DFT results

HSE06 predicts that Mg3Hg3Zn2Se8 (space group Cmm2) (on the lattice of Cd3Hg3Zn2Se8) has a calculated smallest direct gap of 1.492 eV. PBEsol predicts that rhombohedral CdSiN2 (space group R3m) (-1% (0001) biaxial strain) has a volume of 12.0 Å³ per atom. PBE+D3(BJ) gives tetragonal CdBrI (space group P-4m2) (at the lattice parameters of HgBrI) a calculated band gap of 1.84 eV. PBEsol+D3 gives InGaN2 (space group P3m1) (+4.5% biaxial strain in the (0001) plane, other dimensions held) (remark: doubtful: the gap is so narrow that the bands may be crossed or inverted) a calculated smallest direct gap of 0.100 eV. Experiment gives In0.5Ga0.5N (alloy, wurtzite, P63mc) a band gap of 1.75 eV (film, 295 K, optical absorption). PBE predicts that Cs2SnZnBr6 (space group I4/m) has a calculated smallest direct gap of 1.884 eV. LDA predicts that monoclinic Sc7Cl10 (space group C2/m) has a calculated band gap of 0.00 eV. rVV10+U gives Sr2SnMnO6 (space group P-3m1) (remark: not the ground state) a calculated band gap of 2.35 eV. r²SCAN+rVV10 gives rhombohedral PbGeO3 (space group R32) a formation energy of -1.36 eV per atom. GFN1-xTB (tight binding) gives trigonal ordered CGe2.5Si2.5 (space group P3m1) a volume of 19.3 Å³ per atom. PET-MAD-S 1.6 (machine-learned potential) predicts that hexagonal ScN (space group P63mc) (at the lattice parameters of InN) has a shear modulus (Hill average) of 48.34 GPa, a Young's modulus (Hill average) of 124.7 GPa, an elastic constant C11 of 174.3 GPa, an elastic constant C12 of 77.32 GPa, an elastic constant C13 of 68.59 GPa and an elastic constant C33 of 125.7 GPa. PBE gives SnO2 (space group P6222) a volume of 23.2 Å³ per atom. In the lab, SnO2 (P42/mnm) shows a volume of 11.92 Å³/atom (diffraction). PBEsol predicts that monoclinic ordered Cd0.75Zn0.25S (space group Cm) (uniaxial [100] strain of -1.2%) has a volume of 23.1 Å³ per atom. LDA gives trigonal NbSSe (space group P3m1) (remark: doubtful: it includes the strain energy of another functional's geometry) a formation energy of -1.02 eV per atom. PBEsol gives FeCoNi2 (space group Pmma) (+1.6% biaxial strain in the (001) plane, other dimensions held) (remark: doubtful) an energy relative to the unstrained cell of 8.617 meV/atom. HSE06 gives tetragonal ordered GaP0.5As0.25Sb0.25 (space group P-42m) (at the lattice parameters of In4P2AsSb) a calculated band gap of 0.00 eV. WC predicts that rhombohedral MgPbS2 (space group R3m) has a lowest optical phonon at the zone centre (negative if imaginary) of 28.03 cm⁻¹. r2SCAN predicts that a nanosheet of C (strained +1% along both in-plane axes) has an energy relative to the unstrained cell of 6.876 meV/atom and a mean in-plane stress, positive in tension of 4.115 N/m. PBE predicts that tetragonal ordered Si1.5Ge0.5C (space group I-4m2) has a lowest optical phonon at the zone centre (negative if imaginary) of 121.4 cm⁻¹. PBE gives HfZr2SnS8 (space group C2/m) (-3% biaxial strain in the (001) plane) a longest distance from Sn to its first shell of neighbours of 2.602 Å and a strain normal to the (001) plane of 1.218 %. PBE predicts that rhombohedral PbSnSb2 (space group R3m) (remark: without LO-TO splitting) has a highest zone-center phonon of 115 cm⁻¹. PBE gives hexagonal ReWS4 (space group P-6m2) (at the lattice parameters of TaWS4) a magnetic moment of 0.09 μB per atom. SevenNet-0 (machine-learned potential) gives K2AgF3 (space group P-3m1) an elastic constant C11 of 28.64 GPa, an elastic constant C12 of 46.29 GPa, an elastic constant C13 of 27.47 GPa, an elastic constant C33 of 44.96 GPa and an elastic constant C44 of -17.47 GPa. PBE predicts that orthorhombic CsPbF2I (space group Pmmm) has an electron effective mass of 0.48 electron masses. PBEsol gives rhombohedral La2PtPdBi2 (space group R3m) a formation energy of -1.01 eV per atom.